PBE0 run on SnHg2ZnTe4 (R3m) (remark: doubtful) finished: calculated smallest direct gap = 1.738 eV
r2SCAN+SOC run on nickel (Fm-3m), +0.75% uniaxial strain along [111] finished: magnetic moment = 0.7 μB per atom; vs expt.: unstrained Ni (Fm-3m): saturation moment per atom = 0.604 μB (extrapolated to 0 K)
r²SCAN run on Hf2TiPd2Ni2Sb4 (Pm), at 4 GPa finished: volume = 19 Å³ per atom
SevenNet-l3i5 (machine-learned potential) run on HgMoO4 (P2/c) finished: volume = 14 Å³ per atom; vs expt.: HgMoO4 (C2/c): volume = 13.58 Å³/atom (diffraction)
MACE-MPA-0 (machine-learned potential) run on alpha-NbO2 (I41/a) finished: elastic constant C44 = 70.87 GPa, Poisson's ratio (Hill average) = 0.353, longitudinal speed of sound in a polycrystal = 7.298 km/s, transverse speed of sound in a polycrystal = 3.476 km/s, elastic Debye temperature = 505.3 K; vs expt.: C44 = 94 GPa (single crystal, 293 K), Poisson's ratio = 0.318 (tetragonal, 298 K, Hill average from single-crystal constants, ultrasonic pulse), longitudinal speed of sound = 7.832 km/s (tetragonal, 296 K, Hill average from single-crystal constants, ultrasonic pulse), transverse speed of sound = 4.041 km/s (tetragonal, 296 K, Hill average from single-crystal constants, ultrasonic pulse), Debye temperature = 596 K (low-temperature phase (distorted rutile), from elastic constants)
LDA run on K4AuH3 (Fmmm) finished: calculated band gap = 2.0 eV
PBEsol+D3(BJ) run on C7H7NO3S (P-1), at 2 GPa finished: calculated band gap = 1.5 eV
AM05 run on HfWO5 (C2/m), +0.5% uniaxial strain along [001] finished: hole mass (harmonic mean over directions) = 2.135 m_e, energy relative to the unstrained cell = 0.143 meV/atom, uniaxial stress, positive in tension = 0.720 GPa
WC run on Sr3WO6 (C2/m) finished: hole mass (harmonic mean over directions) = 2.550 m_e
HSE06 run on Heusler Co2FeIn finished: magnetic moment = 1.7 μB per atom
HSE06 run on MnFe6 (C2/m), +1% uniaxial strain along [010] (remark: not the ground state; doubtful: it relaxed to a cell whose proportions differ from the given one's by over 8%) finished: magnetic moment = 3.2 μB per atom
PBEsol run on LuV2 (P6/mmm) finished: elastic constant C13 = 89.78 GPa, elastic constant C33 = 139.6 GPa, elastic constant C44 = 31.52 GPa, Poisson's ratio (Hill average) = 0.355, longitudinal speed of sound in a polycrystal = 4.270 km/s, transverse speed of sound in a polycrystal = 2.026 km/s
r²SCAN run on LiBi (P4/mmm) finished: density of states within about 0.2 eV of the Fermi level = 0.310 states/eV per atom, mean Fermi velocity = 13.92 10⁵ m/s
PBEsol+DMFT run on MnOsSi2 (P2_1), at 3 GPa finished: largest lasting moment of a d shell in the paramagnet = 0.655 μB, largest instantaneous moment of a d shell = 1.937 μB, mass enhancement of the quasiparticles = 1.571
SevenNet-l3i5 (machine-learned potential) run on Mn6SiGeC2 (I-42m), +2% biaxial strain in the (001) plane finished: volume = 11 Å³ per atom
PBEsol run on ZrNbSi2Sb2 (P4mm) finished: density = 7.120 g/cm³, mean distance to the nearest neighbour = 2.732 Å, lattice constant a = 3.662 Å, lattice constant c = 8.416 Å, mean distance from the Sb site to its 9 nearest neighbours = 3.042 Å
r²SCAN run on Ge5Si7C4 (Pm), +2% uniaxial strain along [001], other dimensions held finished: mean distance to the nearest neighbour = 2.088 Å, shortest distance from Ge to its first shell of neighbours = 2.019 Å, longest distance from Ge to its first shell of neighbours = 2.414 Å
PBEsol run on ScIn3AlN5 (R3m) finished: hole mass (harmonic mean over directions) = 0.486 m_e, shear modulus (Hill average) = 54.02 GPa, Young's modulus (Hill average) = 144.4 GPa, elastic constant C11 = 234.6 GPa, elastic constant C12 = 106.0 GPa
PET-OMAD-S (machine-learned potential) run on Ti5Mo4Al (P4/mmm) finished: lowest optical phonon at the zone centre (negative if imaginary) = 39.05 cm⁻¹
SevenNet-0 (machine-learned potential) run on Nb3Ni2AgAl15 (Cm) finished: lowest optical phonon at the zone centre (negative if imaginary) = 38.36 cm⁻¹
PBEsol run on Au2Ni2SnBi (Cmcm) finished: volume = 18 Å³ per atom
EAM (force field) run on α2-trititanium aluminide, -2.4% biaxial strain in the (10-10) plane finished: volume = 17 Å³ per atom; vs expt.: unstrained Ti3Al (P63/mmc): volume = 16.72 Å³/atom (300 K, diffraction)
r²SCAN run on SnMgS2 (I-42d) finished: formation energy = -0.8 eV per atom
PBEsol run on Zr3PbC (Cmcm) finished: density of states within about 0.2 eV of the Fermi level = 0.485 states/eV per atom
PET-OMAD-S (machine-learned potential) run on Zr3Bi2Sn (Cmcm) finished: volume = 24 Å³ per atom
HSE06 run on CoNi5Si3 (I-4m2) finished: calculated band gap = 0.0 eV
r²SCAN run on Mn2MoN (P-6m2) finished: magnetic moment = 1.0 μB per atom
SevenNet-0+D3(BJ) (machine-learned potential) run on WMo3S4Te4 (P-6m2), +1.5% shear strain between [11-20] and [1-100] finished: energy relative to the unstrained cell = 0.415 meV/atom, shear stress = 0.435 GPa
HSE06+BSE run on monochlorogermane (Cmc2_1), -1% biaxial strain in the (001) plane finished: binding energy of the lowest direct exciton = 1.496 eV, energy of the lowest bright exciton = 4.767 eV, refractive index at 589 nm with excitons = 1.798
rev-vdW-DF2 run on MnPtSe4 (C2/m) finished: formation energy = -0.4 eV per atom
PBEsol run on PtPd2NiGe4 (Pm), +3% uniaxial strain along [001] finished: density of states within about 0.2 eV of the Fermi level = 0.314 states/eV per atom, energy relative to the unstrained cell = 4.793 meV/atom, uniaxial stress, positive in tension = 3.510 GPa
r²SCAN run on Ba2CuAgSb2 (P-6m2), -1% uniaxial strain along [11-20] finished: volume = 31 Å³ per atom